First-principles data

ordered Ba0.8Sr0.2ZrO3 (Cmmm, orthorhombic) (biaxially strained by +2.25% in the (001) plane) was studied in PET-MAD-S 1.6 (machine-learned potential), where its energy relative to the unstrained cell equals 15.16 meV/atom and its mean in-plane stress, positive in tension equals 7.001 GPa.

VWO4 (P21/c, monoclinic) (collinear AFM, moments changing sign from one (001) plane to the next) was studied in PBE+U, where its magnetic moment equals 0.00 μB/atom.

Ni5Pd3Si8 (Pm, monoclinic) (biaxially strained by +1.5% in the (010) plane) was studied in GGA-PBE, where its longest distance from Si to its first shell of neighbours equals 2.702 Å and its strain normal to the (010) plane equals -2.548 %.

VHf2CN2 (Imm2, orthorhombic) (-4.5% biaxial strain in (010), no Poisson relaxation) was studied in rSCAN (remark: not the ground state; doubtful), where its computed band gap equals 0.00 eV.

Within GGA-PBEsol, B3N2P (P3m1, trigonal) is found to have a volume of 7.6 Å³/atom.

Within GGA-PBEsol, MnPtCoNi5 (Pmmm) is found to have a density of states within about 0.2 eV of the Fermi level of 1.335 states/eV per atom, a spin polarisation near the Fermi level of -31.66 % and a largest spin moment on one atom of 3.106 μB.

trivanadium tetrasulfide (V3S4) (C2/m, monoclinic) (FM state) was studied in GGA-PBEsol, where its density of states within about 0.4 eV of the Fermi level equals 0.588 states/eV per atom, its spin polarisation near the Fermi level equals 17.16 % and its largest spin moment on one atom equals 1.643 μB.

Within HSE06@PBE, Zr2HfO6 (C2, monoclinic) (under uniaxial strain of -1% in the [001] direction) is found to have a computed band gap of 6.09 eV.

ordered Ge0.75Si0.25O2 (Cmmm, orthorhombic) (biaxially strained by +1.5% in the (100) plane) was studied in rigid-ion Morse (force field), where its energy relative to the unstrained cell equals 7.485 meV/atom and its mean in-plane stress, positive in tension equals 8.527 GPa.

Ti2SnPb3O9 (Cm, monoclinic) was studied in DFT-LDA, where its electron effective mass equals 1.21 m_e.

Within PET-OMat-S (machine-learned potential), TiAl4C4 (P-3m1, trigonal) is found to have a volume of 11.3 Å³/atom.

Within GGA-PBEsol, HfSi4C5 (I-4m2, tetragonal) is found to have a volume of 11.3 Å³/atom.

Within GGA-PBE, thallium tetrafluoroaluminate (TlAlF4) (C2/c, monoclinic) (remark: doubtful: it includes the strain energy of another functional's geometry) is found to have a formation energy of -2.93 eV/atom.

molybdenum(VI) oxide (MoO3) (Pm-3m, cubic) was studied in PET-OMAD-S (machine-learned potential), where its volume equals 13.6 Å³/atom. When MoO3 (Pnma) is measured, the volume is 12.69 Å³/atom (diffraction).

MnCr3Se4 (P2/m, monoclinic) (under uniaxial strain of +1.2% in the [100] direction) was studied in GGA-PBE, where its magnetic moment equals 0.09 μB/atom.

Within r2SCAN+rVV10, scandium mononitride (ScN) (P63/mmc, hexagonal) is found to have a volume of 11.7 Å³/atom. Experimentally, ScN (Fm-3m) has a volume of 10.94 Å³/atom (diffraction).

Within PET-MAD-S 1.6 (machine-learned potential), gamma-gallium(II) selenide (remark: doubtful: it includes the strain energy of another functional's geometry) is found to have a formation energy of -0.69 eV/atom. When GaSe (phase not stated) is measured, the formation enthalpy is -35 kcal/mol (298 K, combustion calorimetry).

SbTe4 (P4/mcc, tetragonal) (biaxially strained by -2.25% in the (001) plane) was studied in GGA-PBE (remark: doubtful), where its density of states within about 0.2 eV of the Fermi level equals 0.292 states/eV per atom and its energy relative to the unstrained cell equals 9.209 meV/atom.

B2 CoGa (Pm-3m) (-1.6% uniaxial strain along [111]) was studied in GGA-PBE, where its lattice constant a equals 2.874 Å, its density equals 9.003 g/cm³, its mean distance to the nearest neighbour equals 2.455 Å, its shortest distance from Co to its first shell of neighbours equals 2.455 Å, its longest distance from Co to its first shell of neighbours equals 2.500 Å and its mean transverse strain equals 0.399 %. Experimentally, unstrained CoGa (B2, Pm-3m) has a = 2.86 Å.

ordered Sc0.8Al0.2N (I4/mmm, tetragonal) (pressurized to 5 GPa) was studied in HSE, where its computed smallest direct gap equals 1.059 eV.

Within GGA-PBE, a 2D sheet of indium monotelluride (InTe) (cell parameters taken from InSe) is found to have an ionization potential of 4.96 eV.

Within PET-OMat-S (machine-learned potential), zinc-blende boron phosphide (F-43m, cubic) (under uniaxial strain of -1.5% in the [111] direction) is found to have a volume of 11.6 Å³/atom. In the lab, unstrained BP (F-43m) shows a volume of 11.68 Å³/atom (diffraction).

Within revPBE, Ga2InScO6 (R3, rhombohedral) (biaxially strained by +3% in the (0001) plane) is found to have a computed band gap of 2.24 eV.

AuAgZn2 (Fm-3m) (+2.4% biaxial strain in the (001) plane, other dimensions held) was studied in BLYP, where its computed band gap equals 0.00 eV.